We ran r2SCAN+rVV10 on Pt2Si (space group Fm-3m) and found that its volume is 15.3 Å^3/atom. As measured, Pt2Si (I4/mmm) has a volume of 15.49 Å³/atom (diffraction).